First-principles data

- Ag$_{6}$SiMoO$_{8}$ (R3), +0.75% equibiaxial strain in (10$\bar{1}$0): PET-OMat-S (machine-learned potential) cell volume per atom 16.0 Å³/atom
- Zn2SiGeN4 (Pc), +1% biaxial strain in the (001) plane: DFT (PBEsol) cell volume per atom 10.9 Å³/atom
- WRuP$_{2}$Br$_{2}$ (P$\bar{6}$m2): rev-vdW-DF2 cell volume per atom 19.2 Å³/atom
- pyrite-type NiS$_{2}$, -1% equibiaxial strain in (001): PET-MAD-S 1.6 (machine-learned potential) cell volume per atom 14.6 Å³/atom; vs experimental value: unstrained NiS2 (Pa-3): volume = 15.24 Å³/atom (135 K, diffraction)
- Re$_{4}$S$_{5}$Se$_{3}$ (Pm), -4.5% equibiaxial strain in (001): PBE+D3(BJ) cell volume per atom 17.2 Å³/atom
- SnSi$_{3}$ (P$\bar{4}$m2): MS2 cell volume per atom 23.3 Å³/atom
- VWO5 (I4mm): DFT (PBE) cell volume per atom 16.9 Å³/atom
- marcasite-type RuSb2 (Pnnm): PET-MAD-S 1.6 (machine-learned potential) cell volume per atom 21.6 Å³/atom; vs experimental value: volume = 21.05 Å³/atom (diffraction)